Calculated properties

monoclinic Ge3SiO8 [#5]
functional: PBEsol
formation enthalpy: -1.99 eV/atom

monoclinic Al2Cu(100) [#12], 13.4 Å film
functional: PBE
vacuum work function: 4.24 eV

Al3Ga3As4Sb2 [Cm], (010) surface, 12.5 Å film
functional: SevenNet-0 (machine-learned potential)
surface energy γ: 0.59 J m⁻²

monoclinic Mo3Al3Si2Ge [#5]
functional: r2SCAN
crystal density: 6.367 g/cm³
nearest-neighbor distance averaged over all atoms: 2.580 Å
unit cell dimension a: 4.758 Å
b: 8.251 Å
c-axis lattice parameter: 6.611 Å
interaxial angle β in the conventional cell: 90.25 °

trigonal GaAl2N3 [#156], aluminum-site zinc (site 3 of 4), 1 in 16
functional: PBE
remark: doubtful: the moment doesn't fit the electron count, so bands are partly filled on this k-mesh
total magnetic moment per cell: 0.727 Bohr magnetons
maximum site-projected spin moment: 0.202 Bohr magnetons

Sb4S3Se3, two-dimensional (2D) nanosheet
functional: rVV10
nearest-neighbor distance averaged over all atoms: 2.628 Å
separation of the outermost nuclei along the surface normal: 10.99 Å
unit cell dimension a: 3.986 Å
b: 11.38 Å
average distance d_avg from Sb to the 3 nearest atoms: 2.686 Å

orthorhombic TiTaAl6 [#65], neutral aluminum-site vacancy (site 1 of 3), 32-atom cell
functional: PBE
DOS within ~0.4 eV of EF: 0.429 states/eV per atom

NaLiTaNbO6 [R3]
functional: MACE-MPA-0 (machine-learned potential)
bulk modulus B0: 74 GPa

rhombohedral germanium telluride(11-20), 4.2 Å film
functional: RPBE
calculated band gap Eg: 0.56 eV
expt.: bulk GeTe (R3m): optical gap = 0.8 eV (crystalline, approximate absorption edge, probably Burstein-shifted above the true gap)

trigonal In2Ga3AlN6 [#156]
functional: LDA
calculated maximum gap around the Fermi energy: 0.742 eV
calculated highest occupied to lowest unoccupied eigenvalue gap: 0.742 eV

hexagonal Tl2VCS [#187]
functional: PW91
DOS within ~0.2 eV of EF: 0.538 states/eV per atom
spin polarization around the Fermi energy: 67.59 %

tetragonal TaNb2Ru9 [#123]
functional: PBE
unit cell dimension a: 3.892 Å
c-axis lattice parameter: 11.69 Å

cubic YScFe4 [#216], neutral yttrium-site vacancy, 24-atom cell
functional: PBE
DOS within ~0.4 eV of EF: 1.015 states/eV per atom
spin polarization around the Fermi energy: -17.37 %
total magnetic moment per cell: 22.29 Bohr magnetons
maximum site-projected spin moment: 1.823 Bohr magnetons

CuAl3 [R-3m], (010) surface, 4.2 Å film
functional: PBEsol
surface energy γ: 1.24 J m⁻²

hexagonal gallium telluride, two-dimensional (2D) nanosheet, 3 layers
functional: PBE+D3(BJ)
cleaving energy: 0.31 J m⁻²

monoclinic ZrTi3Si4 [#6], neutral zirconium antisite on the titanium site (site 2 of 3), 32-atom cell, from the pure elements
functional: revTPSS
remark: doubtful: it includes the strain energy of another functional's geometry
defect formation enthalpy ΔHf: -0.21 eV

monoclinic Ga8Se5S3 [#8]
functional: PBE+D3(BJ)
unit cell dimension a: 32.04 Å
b: 3.717 Å
c-axis lattice parameter: 6.429 Å

tetragonal Na2Li2Ba3SrH12 [#115], neutral barium antisite on the sodium site, 40-atom cell
functional: LDA
remark: doubtful
total magnetic moment per cell: 0.041 Bohr magnetons
maximum site-projected spin moment: 0.002 Bohr magnetons

tetragonal diiron boride [#140], iron-site manganese, 1 in 16
functional: r2SCAN
unit cell dimension a: 5.102 Å
c-axis lattice parameter: 4.240 Å
average bond length at the dopant site (15 nearest neighbors): 2.512 Å
lattice volume change on a per-atom basis: 0.559 %

trigonal Ga2AlPAs2 [#156]
functional: PBEsol
frequency of the lowest Γ-point optical mode (negative values denote imaginary frequencies): 59.65 cm-1

monoclinic TaNbO5 [#11], neutral tantalum-site vacancy, 28-atom cell
functional: PBE
total magnetic moment per cell: 5 Bohr magnetons
maximum site-projected spin moment: 0.835 Bohr magnetons

hexagonal molybdenum ditelluride, two-dimensional (2D) nanosheet, 1 layer
functional: HSE03
conduction band minimum below the vacuum level: 3.74 eV
expt.: MoTe2 (P63/mmc): electron affinity = 4.14 eV (film, 5.6 nm, UPS valence edge combined with the Tauc gap)

Zr2Sn2S7Se [P3m1]
functional: PET-OMat-S+D3(BJ) (machine-learned potential)
formation enthalpy: -1.07 eV/atom

tetragonal La4BiSb(100) [#107], 4.7 Å film
functional: PBE
surface energy γ: 0.77 J m⁻²

orthorhombic InGaAlP3(110) [#20], 15.9 Å film
functional: HSE06@PBE
calculated band gap Eg: 1.40 eV

rhombohedral Be2Co4GaGe [#166]
functional: PET-OMat-S (machine-learned potential)
frequency of the lowest Γ-point optical mode (negative values denote imaginary frequencies): 125.2 cm-1

trigonal In3GaSe3S [#156], sulfur-site arsenic, under -3% of biaxial strain in the (0001) plane (on the ordered crystal's own axes), 1 in 4
functional: r²SCANh
remark: doubtful
total magnetic moment per cell: 0.500 Bohr magnetons
maximum site-projected spin moment: 0.110 Bohr magnetons

monoclinic NbHfSe2Te2 [#10]
functional: rev-vdW-DF2
mean atomic volume: 25.6 A^3/atom

rhombohedral GeSb2S2Te2 [#160]
functional: rev-vdW-DF2
unit cell dimension a: 4.092 Å
c-axis lattice parameter: 39.07 Å

MoAsBr, Se substituting for Br in a sheet, 1 in 12
functional: HSEsol
remark: doubtful
ionization energy: 6.37 eV

cubic Hf3NbN4 [#221], hafnium-site zirconium, 8.33% Zr
functional: AM05
DOS within ~0.4 eV of EF: 0.389 states/eV per atom

monoclinic aluminum niobate(100), 17.5 Å film
functional: PET-MAD-S 1.6+D3(BJ) (machine-learned potential)
surface energy γ: 1.76 J m⁻²